{"formula": "rhombohedral SbI3", "sg": "R-3", "xc": "PBE+D3(BJ)", "softest optical mode frequency at q = 0 (negative if unstable) [cm^-1]": 36.08, "average high-frequency dielectric constant": 7.599, "static refractive index n(0) averaged over directions": 2.757, "birefringence Δn (ne − no)": -0.337, "expt.": "electronic permittivity 4.4 (along c), refractive index 2.78 (at 589 nm, 298 K), size of the birefringence 0.46 (single crystal, at 700 nm, 295 K, uniaxial negative)"}
{"formula": "tetragonal potassium hexafluorobismuthate", "sg": "P4₂/mcm", "xc": "PBEsol+D3(BJ)", "calculated minimum direct energy gap [eV]": 3.100}